{"compound": "Mg3Pd3As4", "space_group": "P-43m", "method": "MACE-MPA-0 (machine-learned potential)", "elastic constant C11 [GPa]": 81.78, "elastic constant C12 [GPa]": 68.62, "elastic constant C44 [GPa]": -18.65}
{"compound": "IrCo2NiPt4", "space_group": "P4/mmm", "method": "PET-OMat-S (machine-learned potential)", "elastic constant C11 [GPa]": 150.5, "elastic constant C12 [GPa]": 261.3, "elastic constant C13 [GPa]": 162.5, "elastic constant C33 [GPa]": 358.9, "elastic constant C44 [GPa]": 108.4}
{"compound": "CaBaO₂", "space_group": "R3̄m, No. 166", "method": "MACE-MPA-0 (machine-learned potential)", "remark": "doubtful: the cell is unstable against strain in DFT", "elastic constant C11 [GPa]": 38.11, "elastic constant C12 [GPa]": 18.25, "elastic constant C13 [GPa]": 15.46, "elastic constant C33 [GPa]": 128.7, "elastic constant C44 [GPa]": -50.91}
{"compound": "GaMnNi₂", "space_group": "Fm3̄m, No. 225", "method": "CHGNet 0.3.0 (machine-learned potential)", "elastic constant C11 [GPa]": 122.9, "elastic constant C12 [GPa]": 135.1, "elastic constant C44 [GPa]": 45.59, "measured": "C11 136 GPa (L2_1), C12 143 GPa (L2_1), C44 103 GPa (ultrasonic velocities at room temperature)"}
{"compound": "Al₂PCl", "space_group": "R3̄m, No. 166", "method": "PET-OMAD-S (machine-learned potential)", "elastic constant C11 [GPa]": 75.25, "elastic constant C12 [GPa]": 49.43, "elastic constant C13 [GPa]": 36.64, "elastic constant C33 [GPa]": 56.32, "elastic constant C44 [GPa]": -0.81}
{"compound": "Na₃AsS₄", "space_group": "P4̄2₁c, No. 114", "method": "SevenNet-l3i5 (machine-learned potential)", "elastic constant C11 [GPa]": 38.18, "elastic constant C12 [GPa]": 7.17, "elastic constant C13 [GPa]": 10.74, "elastic constant C33 [GPa]": 30.35, "elastic constant C44 [GPa]": -8.23}
{"compound": "RuIrGeSi", "space_group": "P4mm", "method": "MACE-MPA-0 (machine-learned potential)", "elastic constant C11 [GPa]": 402.9, "elastic constant C12 [GPa]": 172.9, "elastic constant C13 [GPa]": 216.7, "elastic constant C33 [GPa]": 232.5, "elastic constant C44 [GPa]": -90.11}
{"compound": "rock-salt AgBr", "space_group": "Fm-3m", "system": "started as rocksalt", "method": "vdW-DF-C09", "elastic constant C11 [GPa]": 101.9, "elastic constant C12 [GPa]": 36.65, "elastic constant C44 [GPa]": -1.36, "measured": "C11 56 GPa (single crystal, 298 K), C12 33 GPa (single crystal, 293 K, ultrasonic), C44 7.2 GPa (rock-salt, single crystal, 300 K)"}
{"compound": "RbO₄I", "space_group": "F4̄3m, No. 216", "method": "GGA-PBE", "elastic constant C11 [GPa]": 10.77, "elastic constant C12 [GPa]": 7.97, "elastic constant C44 [GPa]": -0.06}
{"compound": "CuCl", "space_group": "Fm3̄m, No. 225", "method": "revPBE", "elastic constant C11 [GPa]": 43.30, "elastic constant C12 [GPa]": 50.48, "elastic constant C44 [GPa]": 10.05}
{"compound": "Al2B2N3Sb", "space_group": "P3m1", "method": "PET-OMat-S (machine-learned potential)", "elastic constant C11 [GPa]": -2192, "elastic constant C12 [GPa]": 2494, "elastic constant C13 [GPa]": 112.9, "elastic constant C33 [GPa]": 281.5, "elastic constant C44 [GPa]": -29.14}
{"compound": "CaRb₂H₂Cl₂", "space_group": "P4/mmm, No. 123", "method": "SevenNet-l3i5+D3(BJ) (machine-learned potential)", "remark": "doubtful: the cell is unstable against strain in DFT", "elastic constant C11 [GPa]": 37.11, "elastic constant C12 [GPa]": 17.39, "elastic constant C13 [GPa]": -0.24, "elastic constant C33 [GPa]": 17.43, "elastic constant C44 [GPa]": -1.80}
{"compound": "HfZrO4", "space_group": "P-4m2", "method": "GGA-PBE", "elastic constant C11 [GPa]": 350.6, "elastic constant C12 [GPa]": 220.6, "elastic constant C13 [GPa]": 55.07, "elastic constant C33 [GPa]": 264.1, "shear modulus (Hill average) [GPa]": 48.27}
{"compound": "NaTaS3", "space_group": "R3c", "method": "MACE-MPA-0+D3(BJ) (machine-learned potential)", "remark": "doubtful: the cell is unstable against strain in DFT", "elastic constant C11 [GPa]": 92.25, "elastic constant C12 [GPa]": 64.69, "elastic constant C13 [GPa]": 41.37, "elastic constant C33 [GPa]": 80.78, "elastic constant C44 [GPa]": -7.47}
{"compound": "Sb₂AlP₃", "space_group": "P6̄m2, No. 187", "method": "MACE-MPA-0 (machine-learned potential)", "elastic constant C11 [GPa]": 44.01, "elastic constant C12 [GPa]": 65.39, "elastic constant C13 [GPa]": 32.14, "elastic constant C33 [GPa]": 69.69, "elastic constant C44 [GPa]": 11.48}
{"compound": "ZrBaS₃", "space_group": "P6₃/mmc, No. 194", "method": "GGA-PBEsol", "remark": "doubtful: the cell is unstable against strain in DFT", "elastic constant C11 [GPa]": 83.66, "elastic constant C12 [GPa]": 34.04, "elastic constant C13 [GPa]": 13.50, "elastic constant C33 [GPa]": 119.6, "elastic constant C44 [GPa]": -12.92}
{"compound": "MoTiN", "space_group": "R3m, No. 160", "method": "PET-OMAD-S (machine-learned potential)", "elastic constant C11 [GPa]": 354.7, "elastic constant C12 [GPa]": 147.0, "elastic constant C13 [GPa]": 169.6, "elastic constant C33 [GPa]": 399.8, "elastic constant C44 [GPa]": -1.18}
{"compound": "BiLi₂SbO₆", "space_group": "R3, No. 146", "method": "MACE-MPA-0 (machine-learned potential)", "elastic constant C11 [GPa]": 176.9, "elastic constant C12 [GPa]": 79.48, "elastic constant C13 [GPa]": 12.82, "elastic constant C33 [GPa]": 87.81, "elastic constant C44 [GPa]": 2.90}
{"compound": "TaLi₃Te₄", "space_group": "Pm3̄m, No. 221", "method": "PET-OMat-S (machine-learned potential)", "elastic constant C11 [GPa]": 106.9, "elastic constant C12 [GPa]": 6.81, "elastic constant C44 [GPa]": -8.44}
{"compound": "MgPbS2", "space_group": "R3m", "method": "PET-MAD-S 1.6 (machine-learned potential)", "remark": "doubtful: the cell is unstable against strain in DFT", "elastic constant C11 [GPa]": 57.12, "elastic constant C12 [GPa]": 35.44, "elastic constant C13 [GPa]": 28.25, "elastic constant C33 [GPa]": 66.52, "elastic constant C44 [GPa]": -27.20}
{"compound": "MgBaF₄", "space_group": "R3̄m, No. 166", "method": "GGA-PBEsol", "remark": "doubtful: the cell is unstable against strain in DFT", "elastic constant C11 [GPa]": 55.58, "elastic constant C12 [GPa]": 96.70, "elastic constant C13 [GPa]": 62.53, "elastic constant C33 [GPa]": 124.9, "elastic constant C44 [GPa]": 42.91}
{"compound": "InZn", "space_group": "Pm3̄m, No. 221", "method": "PET-MAD-S 1.6 (machine-learned potential)", "elastic constant C11 [GPa]": 53.09, "elastic constant C12 [GPa]": 65.32, "elastic constant C44 [GPa]": 4.17}
{"compound": "Ti₂CsCP", "space_group": "P4mm, No. 99", "method": "GGA-PBEsol", "elastic constant C11 [GPa]": 119.0, "elastic constant C12 [GPa]": 66.91, "elastic constant C13 [GPa]": 16.28, "elastic constant C33 [GPa]": 62.64, "elastic constant C44 [GPa]": -1.07}
{"compound": "BiMgInH₆", "space_group": "P3m1, No. 156", "method": "GGA-PBEsol", "remark": "doubtful: the cell is unstable against strain in DFT", "elastic constant C11 [GPa]": 22.60, "elastic constant C12 [GPa]": 20.69, "elastic constant C13 [GPa]": 7.22, "elastic constant C33 [GPa]": 17.05, "elastic constant C44 [GPa]": 1.59}